DFT results

Cs3RbO4 (cesium rubidium oxide) (C2)
functional: DFT (PBEsol)
static dielectric constant κ: 8.8

Fr4Na4TeSe3 (I4mm)
functional: DFT (PBEsol)
static dielectric constant κ: 10.0

TlHfS2Cl (P21/m), +1.5% uniaxial strain along [010]
functional: DFT (PBEsol)
remark: doubtful
static dielectric constant κ: 24.8

Li7TaO6 (lithium tantalum oxide) (R3), -2.25% (11-20) biaxial strain, out-of-plane dimension fixed
functional: DFT (r2SCAN)
static dielectric constant κ: 11.0

MgZnHfO4 (magnesium zinc hafnium oxide) (Cm)
functional: DFT (PBEsol)
static dielectric constant κ: 17.0

Cs2ZrBr6 (P-3m1)
functional: DFT (r2SCAN)
static dielectric constant κ: 7.7

LiAgMoO4 (lithium silver molybdenum oxide) (I-4)
functional: DFT (r2SCAN)
static dielectric constant κ: 6.0

MgCdZn3S5 (R3m), +2% biaxial strain in the (0001) plane
functional: DFT (r2SCAN)
static dielectric constant κ: 8.7

SrZrO3 (Pnma), +6.75% shear strain between [010] and [100]
functional: DFT (PBEsol)
static dielectric constant κ: 39.8
expt.: unstrained SrZrO3 (orthorhombic perovskite, Pnma): static permittivity = 32 (300 K, parallel-plate capacitance)

ZnIn2SiO6 (R3)
functional: DFT (PBEsol)
static dielectric constant κ: 16.0

BaTeI (Immm)
functional: DFT (PBEsol)
remark: doubtful
static dielectric constant κ: 8.2

Li2NaTaS4 (lithium sodium tantalum sulfide) (P-42m)
functional: r2SCAN+D3(BJ)
static dielectric constant κ: 3.7

Mg5SeTe4 (I-4m2)
functional: r2SCAN+D3(BJ)
static dielectric constant κ: 7.1

LuAuO2 (lutetium gold oxide) (R-3m)
functional: N12
static dielectric constant κ: 11.1

theta-Al2O3 (C2/m)
functional: DFT (r2SCAN)
static dielectric constant κ: 8.3
expt.: Al2O3 (α, R-3c): static permittivity = 9.7

K2TlTaSe4 (potassium thallium tantalum selenide) (I-42m), -2.4% (001) biaxial strain
functional: DFT (PBEsol)
static dielectric constant κ: 13.1

CsAlC2S6 (R-3)
functional: DFT (r2SCAN)
static dielectric constant κ: 9.6

Cs2Na2SeTe (P4mm)
functional: DFT (r2SCAN)
static dielectric constant κ: 8.3

BaYF5 (barium yttrium fluoride) (P4/mmm)
functional: DFT (r2SCAN)
static dielectric constant κ: 11.9

BaScLiSSe2 (Cmcm), +2% (100) biaxial strain, out-of-plane dimension fixed
functional: DFT (r2SCAN)
static dielectric constant κ: 19.8

two-layer pseudowollastonite (CaSiO3) (C2/c), +2.4% uniaxial strain along [001]
functional: DFT (r2SCAN)
static dielectric constant κ: 9.4
expt.: unstrained CaSiO3 (α, C2/c): static permittivity = 6.82 (ceramic, microwave frequency)

BAsO4 (F-43m)
functional: DFT (r2SCAN)
static dielectric constant κ: 6.1

BeZn3S4 (P-43m)
functional: DFT (PBEsol)
static dielectric constant κ: 8.6

B4P2AsSb (R3m)
functional: DFT (PBEsol)
static dielectric constant κ: 10.5